DFT results

According to MEAM (force field), FeMn$_{3}$Co$_{4}$ (Im$\bar{3}$m, #229) (remark: without LO-TO splitting) has a top zone-centre optical mode of 307 cm⁻¹.

According to r²SCAN, Ag2CuNbTe4 (P-42m) (remark: without LO-TO splitting) has a top zone-centre optical mode of 247 cm⁻¹.

At the HSE level, TlCs$_{2}$Cl$_{3}$ (Immm, #71) (remark: without LO-TO splitting) shows a top zone-centre optical mode of 122 cm⁻¹.

At the SevenNet-l3i5 (machine-learned potential) level, PbZr$_{3}$Ba$_{4}$O$_{12}$ (Im$\bar{3}$m, #229) (under uniaxial strain of -0.8% in the [111] direction) (remark: without LO-TO splitting) shows a top zone-centre optical mode of 739 cm⁻¹.

According to PET-OMat-S+D3(BJ) (machine-learned potential), ZnCd$_{3}$Se$_{4}$ (R3m, #160) (remark: without LO-TO splitting) has a top zone-centre optical mode of 221 cm⁻¹.

At the r²SCAN level, InGa$_{3}$AsBi$_{3}$ (Amm2, #38) (remark: without LO-TO splitting) shows a top zone-centre optical mode of 214 cm⁻¹.

According to GGA-PBEsol, Zn$_{2}$Nb$_{3}$ (I4/mmm, #139) (remark: without LO-TO splitting) has a top zone-centre optical mode of 237 cm⁻¹.

According to HSE, Cs2K2ZnAs2 (R-3m) (remark: without LO-TO splitting) has a top zone-centre optical mode of 317 cm⁻¹.

At the GGA-PBEsol level, Co$_{4}$NbTa$_{3}$Ge$_{4}$ (P$\bar{4}$3m, #215) (under uniaxial strain of +0.5% in the [110] direction) (remark: without LO-TO splitting) shows a top zone-centre optical mode of 318 cm⁻¹.

According to HSEsol, Ca3GaN3 (P4/mmm) (remark: without LO-TO splitting) has a top zone-centre optical mode of 863 cm⁻¹.

According to r²SCAN, SrCa5O6 (C2/m) (remark: without LO-TO splitting) has a top zone-centre optical mode of 479 cm⁻¹.

At the GGA-PBEsol level, LuLa$_{3}$O$_{6}$ (P3m1, #156) (remark: without LO-TO splitting) shows a top zone-centre optical mode of 546 cm⁻¹.

According to rigid-ion Morse (force field), Sr$_{2}$BaO$_{3}$ (Immm, #71) (remark: without LO-TO splitting) has a top zone-centre optical mode of 503 cm⁻¹.

At the GGA-PBEsol level, LaK$_{2}$RbBr$_{6}$ (R3, #146) (-1% biaxial strain parallel to (0001)) (remark: without LO-TO splitting) shows a top zone-centre optical mode of 163 cm⁻¹.

At the SevenNet-0 (machine-learned potential) level, ZnAgTi (P$\bar{6}$m2, #187) (using the HfAgZn cell parameters) (remark: without LO-TO splitting) shows a top zone-centre optical mode of 174 cm⁻¹.

According to PET-OMat-S+D3(BJ) (machine-learned potential), SiF$_{4}$ (silicon(IV) fluoride) (I$\bar{4}$3m, #217) (remark: without LO-TO splitting) has a top zone-centre optical mode of 938 cm⁻¹.

At the HSE level, Zr$_{2}$NbSiC$_{4}$ (P3m1, #156) (remark: without LO-TO splitting) shows a top zone-centre optical mode of 734 cm⁻¹.

At the MACE-MPA-0 (machine-learned potential) level, BiNiIn$_{2}$AgSb (C2, #5) (remark: without LO-TO splitting) shows a top zone-centre optical mode of 140 cm⁻¹.

At the r²SCAN level, 3R-CuLaO$_{2}$ (-2.4% biaxial strain parallel to (0001)) (remark: without LO-TO splitting) shows a top zone-centre optical mode of 656 cm⁻¹. Measurements on unstrained CuLaO2 (3-layer polytype, R-3m) find a highest zone-centre phonon of 652 cm⁻¹ (powder, Raman).

At the GGA-PBEsol level, PbThK$_{2}$SeS$_{3}$ (Pm, #6) (remark: without LO-TO splitting) shows a top zone-centre optical mode of 272 cm⁻¹.

At the PET-OMat-S (machine-learned potential) level, Ru$_{2}$LaGeAs (I4mm, #107) (remark: without LO-TO splitting) shows a top zone-centre optical mode of 268 cm⁻¹.

According to SevenNet-l3i5 (machine-learned potential), CdMg$_{3}$O$_{4}$ (P$\bar{6}$m2, #187) (remark: without LO-TO splitting) has a top zone-centre optical mode of 564 cm⁻¹.

According to PET-OMat-S (machine-learned potential), LaRhGe (P-6m2) (remark: without LO-TO splitting) has a top zone-centre optical mode of 222 cm⁻¹.

According to PET-OMAD-S (machine-learned potential), Al$_{3}$P$_{2}$As (Pmm2, #25) (remark: without LO-TO splitting) has a top zone-centre optical mode of 444 cm⁻¹.